First-principles data

Task: estimate the r2SCAN+rVV10 result for RbIn(CO3)2 in R-3m.
Answer: mean atomic volume 13.4 A^3/atom

Task: estimate the HSE06 result for PaTlF₆ in R3̄m, #166.
Answer: mean atomic volume 20.9 A^3/atom

Task: estimate the r²SCAN result for NdMg3 in Fm-3m.
Answer: mean atomic volume 25.3 A^3/atom
Experiment gives it a volume of 25.23 Å³/atom (diffraction).

Q: What does r2SCAN+U give for AlMnCsF₆ in Imma, #74?
A: The mean atomic volume is 15.2 A^3/atom.

Task: estimate the optB86b-vdW result for Tl3SbSe3 in R3m.
Answer: mean atomic volume 30.3 A^3/atom

Task: estimate the HSE06 result for ZnAg₂Cs₂P₂ in C2/m, #12.
Answer: mean atomic volume 37.2 A^3/atom

Q: What does r²SCAN give for CoCu₂Sr₂O₂Se₂ in I4/mmm, #139?
A: The mean atomic volume is 16.8 A^3/atom.
Experimentally, it has a volume of 16.72 Å³/atom (298 K, diffraction).

Task: estimate the r2SCAN+rVV10 result for Ba2PtOsN2 in P-3m1.
Answer: mean atomic volume 26.1 A^3/atom

Task: estimate the r²SCAN result for FeK₂IO₆ in R3̄m, #166.
Answer: mean atomic volume 13.3 A^3/atom

Q: What does PBE0 give for Rb₃CsCl₄ in Im3̄m, #229?
A: The mean atomic volume is 32.6 A^3/atom.

Q: What does r²SCAN give for SnMn₂V₅ in I4/mmm, #139?
A: The mean atomic volume is 15.0 A^3/atom.

Task: estimate the GGA-PBE result for SnCuLi₂ in F4̄3m, #216.
Answer: mean atomic volume 15.7 A^3/atom
Experimentally, SnCuLi2 (F-43m) has a volume of 15.49 Å³/atom (diffraction).

Q: What does r²SCAN give for BaRe2C2 in I4/mmm?
A: The mean atomic volume is 17.9 A^3/atom.

Task: estimate the r2SCAN+rVV10 result for Ta₂TlO₄F₃ in I4/mcm, #140.
Answer: mean atomic volume 15.2 A^3/atom

Task: estimate the GGA-PBE result for Ni₃CoTmB₄ in Pmm2, #25 (no spin).
Answer: mean atomic volume 9.8 A^3/atom

Q: What does r2SCAN+rVV10 give for GaBi₂Te₃Cl₃ in R3̄, #148?
A: The mean atomic volume is 30.4 A^3/atom.

Q: What does r²SCAN give for RhPt3Zn4 in I4/mmm?
A: The mean atomic volume is 13.8 A^3/atom.

Q: What does GGA-PBE give for URbO₃ in Pm3̄m, #221?
A: The mean atomic volume is 16.6 A^3/atom.
Experimentally, it has a volume of 16.15 Å³/atom (diffraction).

Task: estimate the r²SCAN result for RhEu₂H₄ in I4/mmm, #139.
Answer: mean atomic volume 13.0 A^3/atom

Q: What does GGA-PBE give for FeSb₃ in R3̄c, #167?
A: The mean atomic volume is 23.2 A^3/atom.

Task: estimate the r²SCAN result for NiPS₃ in C2/m, #12.
Answer: mean atomic volume 19.5 A^3/atom

Task: estimate the GGA-PBEsol result for AlBaBO₄ in R3, #146.
Answer: mean atomic volume 13.3 A^3/atom

Q: What does r2SCAN+D3 give for wurtzite CuI in P63mc?
A: The mean atomic volume is 26.7 A^3/atom.
Measurements on it find a volume of 28.51 Å³/atom (diffraction).

Task: estimate the r2SCAN+U result for TlCoF6 in I4/m.
Answer: mean atomic volume 15.7 A^3/atom